First-principles data

LaScPd (P4/nmm) by r²SCAN → atomic volume 25 Å3/atom
Y-Zn-Ga compound Y3Zn2Ga9 (Immm) by r²SCAN → atomic volume 18 Å3/atom
Cs3Mn2Br2Cl5 (I4/mmm) by r2SCAN+U+rVV10 → atomic volume 30 Å3/atom
BaScTe3 (barium scandium telluride) (C2/m) by r2SCAN+rVV10 → atomic volume 36 Å3/atom
BiCu2VO6 (bismuth copper vanadium oxide) (P-1) by r²SCAN → atomic volume 13 Å3/atom
CaN2Cl2 (C2/m) by r2SCAN+rVV10 → atomic volume 25 Å3/atom
FeSnF6 (iron tin fluoride) (P-1) by r2SCAN+U → atomic volume 14 Å3/atom; vs experiment: FeSnF6 (R-3): volume 14.09 Å³/atom (diffraction)
YCd2SbO6 (R3) by r²SCAN → atomic volume 13 Å3/atom
KCeP4O12 (P21/c) by r2SCAN+U → atomic volume 14 Å3/atom
Ru-Zn-Ga compound Ru2ZnGa2 (P4/mbm) by r²SCAN → atomic volume 15 Å3/atom
Mn-Fe compound MnFe2 (I41/amd) by r²SCAN → atomic volume 13 Å3/atom
C14H12CoN4O5 (C2/m) by r2SCAN+rVV10 → atomic volume 10 Å3/atom
RbIBr2 (P63/mmc) by r2SCAN+rVV10 → atomic volume 52 Å3/atom
NaMgTiCl6 (sodium magnesium titanium chloride) (C2/c) by r2SCAN+U → atomic volume 24 Å3/atom
K2LiMn(CO3)(PO4) (P21/m) by r2SCAN+U → atomic volume 14 Å3/atom
Ca-Sc-Au-In compound CaSc2Au4In (R-3m) by r²SCAN → atomic volume 20 Å3/atom